According to DFT-r2SCAN, Pt3Si (space group C2/m) (at 300 kelvin) (remark: metallic, and in good metals electrons carry most of the heat; the lattice part leaves out scattering by electrons, so may be too high) has an electron thermal conductivity ke at 300 K (WF law) of 26 W/(m·K), a lattice contribution to the thermal conductivity parallel to a of 3.4 W/(m·K), a κ_lat (b axis) of 2.0 W/(m·K) and a lattice thermal conductivity along [001] of 3.0 W/(m·K). Experimentally, Ni2B (I4/mcm) has a thermal conductivity of 0.55 W/(cm K) (290 K) and a thermal conductivity of 54.8 W/(m K). At the DFT-r2SCAN level, Ni2B (dinickel boride) (space group I4/mcm) (at 300 kelvin) (remark: metallic, and in good metals electrons carry most of the heat; the lattice part leaves out scattering by electrons, so may be too high) shows an electron thermal conductivity ke at 300 K (WF law) of 90 W/(m·K), a lattice contribution to the thermal conductivity parallel to a of 14 W/(m·K), a κ_lat (b axis) of 14 W/(m·K) and a lattice thermal conductivity along [001] of 15 W/(m·K). At the DFT-r2SCAN level, MAX-phase niobium gallium carbide (at 300 kelvin) (remark: metallic, and in good metals electrons carry most of the heat; the lattice part leaves out scattering by electrons, so may be too high) shows an electron thermal conductivity ke at 300 K (WF law) of 31 W/(m·K), a lattice contribution to the thermal conductivity parallel to a of 18 W/(m·K), a κ_lat (b axis) of 18 W/(m·K) and a lattice thermal conductivity along [001] of 13 W/(m·K). According to DFT-r2SCAN, Al4HfC4 (space group P-3m1) (at 300 kelvin) (remark: metallic, and in good metals electrons carry most of the heat; the lattice part leaves out scattering by electrons, so may be too high) has an electron thermal conductivity ke at 300 K (WF law) of 6.7 W/(m·K), a lattice contribution to the thermal conductivity parallel to a of 23 W/(m·K), a κ_lat (b axis) of 23 W/(m·K) and a lattice thermal conductivity along [001] of 6.0 W/(m·K). At the r2SCAN+rVV10 level, indium antimonide-IV (space group Cmcm) (at 300 kelvin) (remark: metallic, and in good metals electrons carry most of the heat; the lattice part leaves out scattering by electrons, so may be too high) shows a charge-carrier thermal conductivity LσT at 300 K calculated with r²SCAN of 26 W/(m·K), a grain-interior phonon thermal conductivity parallel to a at 100 nm grain size of 2.7 W/(m·K), a b-axis κph within one 100 nm crystallite of 1.4 W/(m·K) and a single-grain lattice thermal conductivity κl (c axis, 100 nm grain) of 0.34 W/(m·K). Measurements on InTe (I4/mcm) find a thermal conductivity of 1 W/(m K) (300 K). At the r2SCAN+rVV10 level, rock-salt indium monotelluride (at 300 kelvin) (remark: metallic, and in good metals electrons carry most of the heat; the lattice part leaves out scattering by electrons, so may be too high) shows a charge-carrier thermal conductivity LσT at 300 K calculated with r²SCAN of 30 W/(m·K), a lattice thermal conductivity κL of 3.5 W/(m·K), an isotopically pure κph of 3.6 W/(m·K), a lattice thermal conductivity at a grain size of 100 nm of 3.0 W/(m·K), a lattice contribution to the thermal diffusivity of 2.6 mm²/s, a ρc_v of 1.38 MJ/(m³ K) and a mode-heat-capacity-weighted average anharmonic linewidth as a percentage of frequency of 2.5. At the DFT-r2SCAN level, L12 Fe3Ge (at 300 kelvin) (remark: metallic, and in good metals electrons carry most of the heat; the lattice part leaves out scattering by electrons, so may be too high) shows an electronic thermal conductivity at 300 K from the Wiedemann–Franz law (PBEsol) of 31 W/(m·K), a lattice thermal conductivity κL of 14 W/(m·K), an isotopically pure κph of 14 W/(m·K), a lattice thermal conductivity at a grain size of 100 nm of 12 W/(m·K), a lattice contribution to the thermal diffusivity of 4.5 mm²/s, a ρc_v of 3.11 MJ/(m³ K) and a mode-heat-capacity-weighted average anharmonic linewidth as a percentage of frequency of 0.94. According to DFT-r2SCAN, gamma''-Ni3Nb (at 300 kelvin) (remark: metallic, and in good metals electrons carry most of the heat; the lattice part leaves out scattering by electrons, so may be too high) has an electron thermal conductivity ke at 300 K (WF law) of 66 W/(m·K), a lattice thermal conductivity κL of 22 W/(m·K), an isotopically pure κph of 25 W/(m·K), a lattice thermal conductivity at a grain size of 100 nm of 16 W/(m·K), a lattice contribution to the thermal diffusivity of 6.8 mm²/s, a ρc_v of 3.19 MJ/(m³ K) and a mode-heat-capacity-weighted average anharmonic linewidth as a percentage of frequency of 0.50. At the DFT-r2SCAN level, CsCl-type rhodium aluminide (at 300 kelvin) (remark: metallic, and in good metals electrons carry most of the heat; the lattice part leaves out scattering by electrons, so may be too high) shows an electron thermal conductivity ke at 300 K (WF law) of 170 W/(m·K), a lattice thermal conductivity κL of 23 W/(m·K), an isotopically pure κph of 23 W/(m·K), a lattice thermal conductivity at a grain size of 100 nm of 15 W/(m·K), a lattice contribution to the thermal diffusivity of 8.3 mm²/s, a ρc_v of 2.79 MJ/(m³ K) and a mode-heat-capacity-weighted average anharmonic linewidth as a percentage of frequency of 0.73. At the DFT-r2SCAN level, Cu7Ag (space group Fm-3m) (at 300 K) (remark: metallic, and in good metals electrons carry most of the heat; the lattice part leaves out scattering by electrons, so may be too high) shows an electron thermal conductivity ke at 300 K (WF law) of 340 W/(m·K), a lattice thermal conductivity κL of 4.6 W/(m·K), an isotopically pure κph of 4.7 W/(m·K), a lattice thermal conductivity at a grain size of 100 nm of 4.0 W/(m·K), a lattice contribution to the thermal diffusivity of 1.4 mm²/s, a ρc_v of 3.22 MJ/(m³ K) and a mode-heat-capacity-weighted average anharmonic linewidth as a percentage of frequency of 2.4. At the DFT-r2SCAN level, Zr2S (space group Pnnm) (at 300 kelvin) (remark: metallic, and in good metals electrons carry most of the heat; the lattice part leaves out scattering by electrons, so may be too high) shows an electronic thermal conductivity at 300 K from the Wiedemann–Franz law (PBEsol) of 6.1 W/(m·K), a lattice thermal conductivity κL of 7.5 W/(m·K), an isotopically pure κph of 7.8 W/(m·K), a lattice thermal conductivity at a grain size of 100 nm of 4.5 W/(m·K), a lattice contribution to the thermal diffusivity of 3.7 mm²/s, a ρc_v of 2.04 MJ/(m³ K) and a mode-heat-capacity-weighted average anharmonic linewidth as a percentage of frequency of 0.68. Measurements on MoN (phase not stated) find a thermal conductivity of 16 W/(m K) (ceramic, 298 K, pressed and sintered). According to DFT-r2SCAN, MoN (space group P63/mmc) (at 300 K) (remark: metallic, and in good metals electrons carry most of the heat; the lattice part leaves out scattering by electrons, so may be too high) has an electron thermal conductivity ke at 300 K (WF law) of 39 W/(m·K), a lattice thermal conductivity κL of 25 W/(m·K), an isotopically pure κph of 31 W/(m·K), a lattice thermal conductivity at a grain size of 100 nm of 17 W/(m·K), a lattice contribution to the thermal diffusivity of 7.8 mm²/s, a ρc_v of 3.16 MJ/(m³ K) and a mode-heat-capacity-weighted average anharmonic linewidth as a percentage of frequency of 0.75. According to r2SCAN+rVV10, Hf3Te2 (space group I4/mmm) (at 300 K) (remark: metallic, and in good metals electrons carry most of the heat; the lattice part leaves out scattering by electrons, so may be too high) has a charge-carrier thermal conductivity LσT at 300 K calculated with r²SCAN of 12 W/(m·K), a lattice contribution to the thermal conductivity parallel to a of 12 W/(m·K), a κ_lat (b axis) of 12 W/(m·K) and a lattice thermal conductivity along [001] of 1.3 W/(m·K). At the DFT-r2SCAN level, SnIn3O6 (space group R-3) (at 300 kelvin) (remark: metallic, and in good metals electrons carry most of the heat; the lattice part leaves out scattering by electrons, so may be too high) shows an electron thermal conductivity ke at 300 K (WF law) of 44 W/(m·K), a grain-interior phonon thermal conductivity parallel to a at 100 nm grain size of 3.1 W/(m·K), a b-axis κph within one 100 nm crystallite of 3.1 W/(m·K) and a single-grain lattice thermal conductivity κl (c axis, 100 nm grain) of 2.6 W/(m·K). As measured, AlP (F-43m) has a thermal conductivity of 0.9 W/(cm K) (300 K). As measured, AlP (sphalerite, F-43m) has a thermal conductivity of 92 W/(m K) (300 K). At the DFT-r2SCAN level, NiAs-type aluminum phosphide (space group P6_3/mmc) (at 300 kelvin) (remark: metallic, and in good metals electrons carry most of the heat; the lattice part leaves out scattering by electrons, so may be too high) shows an electron thermal conductivity ke at 300 K (WF law) of 21 W/(m·K), a lattice contribution to the thermal conductivity parallel to a of 7.1 W/(m·K), a κ_lat (b axis) of 7.1 W/(m·K) and a lattice thermal conductivity along [001] of 9.6 W/(m·K). According to DFT-r2SCAN, CrB-type yttrium monosilicide (at 300 kelvin) (remark: metallic, and in good metals electrons carry most of the heat; the lattice part leaves out scattering by electrons, so may be too high) has an electron thermal conductivity ke at 300 K (WF law) of 31 W/(m·K), a lattice thermal conductivity κL of 20 W/(m·K), an isotopically pure κph of 20 W/(m·K), a lattice thermal conductivity at a grain size of 100 nm of 9.7 W/(m·K), a lattice contribution to the thermal diffusivity of 11 mm²/s, a ρc_v of 1.74 MJ/(m³ K) and a mode-heat-capacity-weighted average anharmonic linewidth as a percentage of frequency of 0.59. According to DFT-r2SCAN, ScGe (scandium monogermanide) (space group Cmcm) (at 300 kelvin) (remark: metallic, and in good metals electrons carry most of the heat; the lattice part leaves out scattering by electrons, so may be too high) has an electron thermal conductivity ke at 300 K (WF law) of 34 W/(m·K), a lattice contribution to the thermal conductivity parallel to a of 19 W/(m·K), a κ_lat (b axis) of 12 W/(m·K) and a lattice thermal conductivity along [001] of 20 W/(m·K). According to DFT-r2SCAN, MnB4 (manganese tetraboride) (space group Pnnm) (at 300 kelvin) (remark: metallic, and in good metals electrons carry most of the heat; the lattice part leaves out scattering by electrons, so may be too high) has an electronic thermal conductivity at 300 K from the Wiedemann–Franz law (PBEsol) of 20 W/(m·K), a lattice contribution to the thermal conductivity parallel to a of 60 W/(m·K), a κ_lat (b axis) of 82 W/(m·K) and a lattice thermal conductivity along [001] of 65 W/(m·K). According to DFT-r2SCAN, Cu3Au-type InPt3 (at 300 kelvin) (remark: metallic, and in good metals electrons carry most of the heat; the lattice part leaves out scattering by electrons, so may be too high) has an electron thermal conductivity ke at 300 K (WF law) of 35 W/(m·K), a lattice thermal conductivity κL of 3.9 W/(m·K), an isotopically pure κph of 3.9 W/(m·K), a lattice thermal conductivity at a grain size of 100 nm of 3.0 W/(m·K), a lattice contribution to the thermal diffusivity of 1.6 mm²/s, a ρc_v of 2.49 MJ/(m³ K) and a mode-heat-capacity-weighted average anharmonic linewidth as a percentage of frequency of 2.9. As measured, ZrSi (phase not stated) has a thermal conductivity of 15.6 W/(m K) (293 K). At the DFT-r2SCAN level, alpha-zirconium monosilicide (at 300 kelvin) (remark: metallic, and in good metals electrons carry most of the heat; the lattice part leaves out scattering by electrons, so may be too high) shows an electron thermal conductivity ke at 300 K (WF law) of 37 W/(m·K), a lattice contribution to the thermal conductivity parallel to a of 27 W/(m·K), a κ_lat (b axis) of 33 W/(m·K) and a lattice thermal conductivity along [001] of 28 W/(m·K). According to DFT-r2SCAN, Nb4N5 (space group I4/m) (at 300 kelvin) (remark: metallic, and in good metals electrons carry most of the heat; the lattice part leaves out scattering by electrons, so may be too high) has an electron thermal conductivity ke at 300 K (WF law) of 6.7 W/(m·K), a grain-interior phonon thermal conductivity parallel to a at 100 nm grain size of 7.0 W/(m·K), a b-axis κph within one 100 nm crystallite of 7.0 W/(m·K) and a single-grain lattice thermal conductivity κl (c axis, 100 nm grain) of 11 W/(m·K). Experimentally, Cu2GeTe3 (phase not stated) has a thermal conductivity of 13 W/(m K) (polycrystal, 298 K) and a thermal conductivity of 13 W/(m K) (sample with excess Te). At the r2SCAN+rVV10 level, Cu2GeTe3 (copper germanium telluride) (space group Imm2) (at 300 kelvin) (remark: metallic, and in good metals electrons carry most of the heat; the lattice part leaves out scattering by electrons, so may be too high) shows an electronic contribution to the thermal conductivity (WF law, PBEsol with SOC, 300 K) of 9.8 W/(m·K), a lattice contribution to the thermal conductivity parallel to a of 9.8 W/(m·K), a κ_lat (b axis) of 10 W/(m·K) and a lattice thermal conductivity along [001] of 9.4 W/(m·K). According to DFT-r2SCAN, B11 AgTi (space group P4/nmm) (at 300 kelvin) (remark: metallic, and in good metals electrons carry most of the heat; the lattice part leaves out scattering by electrons, so may be too high) has an electron thermal conductivity ke at 300 K (WF law) of 71 W/(m·K), a lattice thermal conductivity κL of 8.3 W/(m·K), an isotopically pure κph of 8.6 W/(m·K), a lattice thermal conductivity at a grain size of 100 nm of 7.1 W/(m·K), a lattice contribution to the thermal diffusivity of 3.7 mm²/s, a ρc_v of 2.28 MJ/(m³ K) and a mode-heat-capacity-weighted average anharmonic linewidth as a percentage of frequency of 1.2. In experiments on Pt (Fm-3m), the thermal conductivity is 71.1 W/(m K). At the DFT-r2SCAN level, face-centered cubic platinum (at 300 kelvin) (remark: metallic, and in good metals electrons carry most of the heat; the lattice part leaves out scattering by electrons, so may be too high) shows an electron thermal conductivity ke at 300 K (WF law) of 79 W/(m·K), a lattice thermal conductivity κL of 9.5 W/(m·K), an isotopically pure κph of 9.5 W/(m·K), a lattice thermal conductivity at a grain size of 100 nm of 7.6 W/(m·K), a lattice contribution to the thermal diffusivity of 3.6 mm²/s, a ρc_v of 2.63 MJ/(m³ K) and a mode-heat-capacity-weighted average anharmonic linewidth as a percentage of frequency of 2.0. According to DFT-r2SCAN, Ti3B4 (space group Immm) (at 300 K) (remark: metallic, and in good metals electrons carry most of the heat; the lattice part leaves out scattering by electrons, so may be too high) has an electron thermal conductivity ke at 300 K (WF law) of 56 W/(m·K), a lattice thermal conductivity κL of 93 W/(m·K), an isotopically pure κph of 100 W/(m·K), a lattice thermal conductivity at a grain size of 100 nm of 27 W/(m·K), a lattice contribution to the thermal diffusivity of 33 mm²/s, a ρc_v of 2.80 MJ/(m³ K) and a mode-heat-capacity-weighted average anharmonic linewidth as a percentage of frequency of 0.34. At the DFT-r2SCAN level, L10 GaMn (space group P4/mmm) (at 300 kelvin) (remark: metallic, and in good metals electrons carry most of the heat; the lattice part leaves out scattering by electrons, so may be too high) shows an electronic thermal conductivity at 300 K from the Wiedemann–Franz law (PBEsol) of 37 W/(m·K), a lattice contribution to the thermal conductivity parallel to a of 16 W/(m·K), a κ_lat (b axis) of 16 W/(m·K) and a lattice thermal conductivity along [001] of 14 W/(m·K). At the DFT-r2SCAN level, CsCl-type RuTi (at 300 kelvin) (remark: metallic, and in good metals electrons carry most of the heat; the lattice part leaves out scattering by electrons, so may be too high) shows an electron thermal conductivity ke at 300 K (WF law) of 140 W/(m·K), a lattice thermal conductivity κL of 74 W/(m·K), an isotopically pure κph of 120 W/(m·K), a lattice thermal conductivity at a grain size of 100 nm of 44 W/(m·K), a lattice contribution to the thermal diffusivity of 28 mm²/s, a ρc_v of 2.61 MJ/(m³ K) and a mode-heat-capacity-weighted average anharmonic linewidth as a percentage of frequency of 0.15. According to DFT-r2SCAN, luberoite (Pt5Se4) (at 300 kelvin) (remark: metallic, and in good metals electrons carry most of the heat; the lattice part leaves out scattering by electrons, so may be too high) has an electronic thermal conductivity at 300 K from the Wiedemann–Franz law (PBEsol) of 33 W/(m·K), a lattice thermal conductivity κL of 8.9 W/(m·K), an isotopically pure κph of 9.0 W/(m·K), a lattice thermal conductivity at a grain size of 100 nm of 5.1 W/(m·K), a lattice contribution to the thermal diffusivity of 4.3 mm²/s, a ρc_v of 2.09 MJ/(m³ K) and a mode-heat-capacity-weighted average anharmonic linewidth as a percentage of frequency of 0.46. At the DFT-r2SCAN level, Pd2Ca3 (space group R-3) (at 300 kelvin) (remark: metallic, and in good metals electrons carry most of the heat; the lattice part leaves out scattering by electrons, so may be too high) shows an electron thermal conductivity ke at 300 K (WF law) of 36 W/(m·K), a lattice thermal conductivity κL of 1.2 W/(m·K), an isotopically pure κph of 1.2 W/(m·K), a lattice thermal conductivity at a grain size of 100 nm of 0.93 W/(m·K), a lattice contribution to the thermal diffusivity of 0.80 mm²/s, a ρc_v of 1.55 MJ/(m³ K) and a mode-heat-capacity-weighted average anharmonic linewidth as a percentage of frequency of 2.6. According to DFT-r2SCAN, Nb3Se4 (space group P63/m) (at 300 K) (remark: metallic, and in good metals electrons carry most of the heat; the lattice part leaves out scattering by electrons, so may be too high) has an electron thermal conductivity ke at 300 K (WF law) of 1.9 W/(m·K), a lattice contribution to the thermal conductivity parallel to a of 3.0 W/(m·K), a κ_lat (b axis) of 3.0 W/(m·K) and a lattice thermal conductivity along [001] of 8.3 W/(m·K). At the DFT-r2SCAN level, FeB-type hafnium monosilicide (space group Pnma) (at 300 kelvin) (remark: metallic, and in good metals electrons carry most of the heat; the lattice part leaves out scattering by electrons, so may be too high) shows an electron thermal conductivity ke at 300 K (WF law) of 41 W/(m·K), a lattice thermal conductivity κL of 40 W/(m·K), an isotopically pure κph of 48 W/(m·K), a lattice thermal conductivity at a grain size of 100 nm of 16 W/(m·K), a lattice contribution to the thermal diffusivity of 18 mm²/s, a ρc_v of 2.16 MJ/(m³ K) and a mode-heat-capacity-weighted average anharmonic linewidth as a percentage of frequency of 0.25. According to r2SCAN+rVV10, ZrTe3 (space group P21/m) (at 300 K) (remark: metallic, and in good metals electrons carry most of the heat; the lattice part leaves out scattering by electrons, so may be too high) has an electronic contribution to the thermal conductivity (WF law, PBEsol with SOC, 300 K) of 18 W/(m·K), a lattice contribution to the thermal conductivity parallel to a of 4.5 W/(m·K), a κ_lat (b axis) of 6.6 W/(m·K) and a lattice thermal conductivity along [001] of 0.91 W/(m·K).